{"compound": "Co3Ge2", "space_group": "P-6m2", "system": "+0.75% uniaxial strain along [0001]", "method": "PBEsol", "electronic density of states near the Fermi level (within about 0.2 eV) [states/eV per atom]": 0.968, "spin polarisation in the vicinity of the Fermi level [%]": -33.43, "highest spin magnetic moment among all atomic sites [μ_B]": 0.803, "strain-induced change in total energy [meV/atom]": 0.708, "σ_uniaxial (tensile > 0) [GPa]": 2.342}
{"compound": "GeSi3C4", "space_group": "P3m1", "system": "-1.5% biaxial strain in the (0001) plane", "method": "GW (G₀W₀@PBEsol)", "computed band gap Eg [eV]": 2.66}
{"compound": "B2 RuSc", "method": "PBEsol", "cell length a [Å]": 3.169, "theoretical density [g/cm³]": 7.619, "mean nearest-neighbor separation [Å]": 2.744, "shortest bond length from Ru to its first coordination sphere [Å]": 2.744, "longest Ru bond length in the first coordination shell [Å]": 2.744, "measured": "a = 3.203 Å (diffraction), density 7.4 g/cm³ (B2)"}
{"compound": "ferruccite (sodium tetrafluoroborate)", "space_group": "Cmcm", "method": "r²SCAN", "formation energy [eV per atom]": -3.16, "measured": "formation enthalpy -1844.7 kJ/mol (298 K)"}
{"compound": "tetragonal AuTe2Tl", "space_group": "I-4m2", "method": "PET-MAD-S 1.6 (machine-learned potential)", "remark": "without LO-TO splitting", "ω_max(Γ) [cm-1]": 130}
{"compound": "trigonal AlGaIn2N4", "space_group": "P3m1", "system": "+1.2% uniaxial strain parallel to [0001]", "method": "PET-MAD-S 1.6+D3(BJ) (machine-learned potential)", "strain-induced change in total energy [meV/atom]": 1.747, "σ_uniaxial (tensile > 0) [GPa]": 3.518}
{"compound": "orthorhombic C6Cr3NbTa2", "space_group": "Pmmm", "system": "+0.75% uniaxial strain parallel to [010]", "method": "PET-OMat-S (machine-learned potential)", "volume [Å3/atom]": 10.4}
{"compound": "SnGeO2", "space_group": "P4/nmm", "system": "-0.75% biaxial strain in the (001) plane", "method": "LDA (VWN)", "computed minimum direct band gap [eV]": 1.949}
{"compound": "monoclinic O8TiV3", "space_group": "P2/m", "system": "(001) in-plane biaxial strain of +1%", "method": "r²SCAN", "electronic density of states near the Fermi level (within about 0.4 eV) [states/eV per atom]": 0.416, "spin polarisation in the vicinity of the Fermi level [%]": 99.76, "highest spin magnetic moment among all atomic sites [μ_B]": 1.308, "strain-induced change in total energy [meV/atom]": 1.959, "mean biaxial stress (tension positive) [GPa]": 3.324}
{"compound": "monoclinic CoNiRu2Si8", "space_group": "P2/m", "method": "PBE", "formation energy [eV per atom]": -0.34}
{"compound": "orthorhombic ordered W0.5Mo0.5", "space_group": "Imma", "system": "under uniaxial strain of +2.4% in the [010] direction, other dimensions fixed", "method": "EAM (force field)", "strain-induced change in total energy [meV/atom]": 13.26, "σ_uniaxial (tensile > 0) [GPa]": 11.01}
{"compound": "orthorhombic GeO8SnTi2", "space_group": "Cmm2", "method": "LDA", "remark": "doubtful: it includes the strain energy of another functional's geometry", "formation energy [eV per atom]": -2.76}
{"compound": "In4Al2N3As3", "space_group": "Cm", "method": "LDA", "formation energy [eV per atom]": -0.23}
{"compound": "rhombohedral AsGaInSb", "space_group": "R3m", "system": "6 GPa", "method": "PBE", "volume [Å3/atom]": 26.9}
{"compound": "Ti4N4SO", "space_group": "Cm", "system": "+1.12% shear strain between [001] and [010]", "method": "PET-OMat-S (machine-learned potential)", "strain-induced change in total energy [meV/atom]": 0.119, "τ_shear [GPa]": 0.207}
{"compound": "4H-ZnSe", "space_group": "P63mc", "method": "WC", "computed minimum direct band gap [eV]": 1.215, "measured": "ZnSe (F-43m): band gap 2.71 eV (298 K)"}